DFT results

Crystal, Symmetry, Functional, Result, experimental value
MnAlSi, P4/nmm, DFT (PBEsol), net magnetic moment 0.00 μB/atom, -
TiBeSi(10-12) surface, "P6_3/mmc, hexagonal", DFT (r2SCAN), work function 4.45 eV, -
GeAs, "R-3, rhombohedral", hybrid DFT (HSE06), calculated least direct gap 1.85 eV; calculated band gap with spin-orbit coupling 1.80 eV, "GeAs (monoclinic layered, C2/m): band gap = 0.8 eV (single crystal, 77 K, scanning tunnelling spectroscopy)"
Bi2Te3, "P-3m1, trigonal", r2SCAN+rVV10, formation energy -0.27 eV/atom, "Bi2Te3 (R-3m): formation enthalpy = -77.4 kJ/mol, or -0.1604 eV/atom (298 K)"
Sc3AsS3, "Pm-3m, cubic", DFT (r2SCAN), shear modulus 60 GPa; Young's modulus 147 GPa, -
Mg5Zn2O7(20-3) surface, "C2/m, monoclinic", DFT (r2SCAN), surface energy 1.01 J/m2, -
KBa2Pu2O6F, Cmc21, r2SCAN+rVV10, volume 17.8 Å³/atom, -
Na2MnPt9Si5, C2, DFT (r2SCAN), density 10.88 g/cm³; energy above competing phases 71 meV/atom; cohesive energy 5.36 eV/atom; states at Fermi level 0.21 per eV per atom, -
CuZr2N2S2, "P2/m, monoclinic", DFT (PBEsol), formation energy -1.28 eV/atom, -
Sr4Be2Sb2S3, "P-3m1, trigonal", r2SCAN+rVV10, density 4.19 g/cm³; energy above competing phases 38 meV/atom; cohesive energy 4.30 eV/atom, -
Li2CaMgAl2N4, "P-1, triclinic", hybrid DFT (HSE06), calculated band gap 4.39 eV, -
BiTiRuO6(11-22) surface, "P312, trigonal", DFT (r2SCAN), surface energy 0.73 J/m2, -
Ca3N2, "C2/m, monoclinic", DFT (r2SCAN), formation energy -0.89 eV/atom, Ca3N2 (Ia-3): formation enthalpy = -108.2 kcal/mol (298 K)
MgZnSi2O6, "R3, rhombohedral", hybrid DFT (HSE06), bulk modulus in HSE06 256 GPa; shear modulus in HSE06 156 GPa; Young's modulus in HSE06 389 GPa, -
Rb2Li2HfTe4, "C222, orthorhombic", hybrid DFT (HSE06), calculated band gap 2.43 eV, -
CoPt2, P63/mmc, DFT (r2SCAN), shear modulus 90 GPa; Young's modulus 240 GPa, -
BaThSbS, "P4/nmm, tetragonal", r2SCAN+rVV10, density 6.75 g/cm³; energy above competing phases 12 meV/atom; cohesive energy 5.37 eV/atom; states at Fermi level 0.41 per eV per atom, -
Ba2OsO6, "Fm-3m, cubic", DFT (PBEsol), shear modulus 26 GPa; Young's modulus 68 GPa, -
La4GeN3(101) surface, "P2_1/m, monoclinic", DFT (r2SCAN), adsorption energy of whole NH3 in r2SCAN -0.67 eV, -
TlScO3, "R-3, rhombohedral", hybrid DFT (HSE06), calculated least direct gap 3.33 eV; calculated band gap with spin-orbit coupling 3.15 eV; density 7.69 g/cm³; energy above competing phases 48 meV/atom, -
ZrGe2, "Fddd, orthorhombic", DFT (r2SCAN), formation energy -0.54 eV/atom, -
Ga2TiO5, "Pnma, orthorhombic", DFT (r2SCAN), calculated band gap 3.47 eV, -
SrCa2Al2N4, Pnna, DFT (r2SCAN), bulk modulus 101 GPa, -
LaAl(CN2)3, R3c, DFT (r2SCAN), calculated band gap 3.86 eV, -